{"formula": "avogadrite (KBF4)", "xc": "r2SCAN", "electronic part of the relative permittivity at the r²SCAN level": 1.82}
{"formula": "KLuHgTe3", "sg": "R3m", "xc": "HSE06", "theoretical minimum direct energy gap [eV]": 1.43}
{"formula": "ZrCl", "sg": "R-3m", "xc": "r2SCAN+rVV10", "average volume per atom [Å³/atom]": 23, "experimental value": "volume = 22.37 Å³/atom (diffraction)"}
{"formula": "Mg3N2", "sg": "P63/mmc", "xc": "r2SCAN", "magnetization M [μB/atom]": 0.0}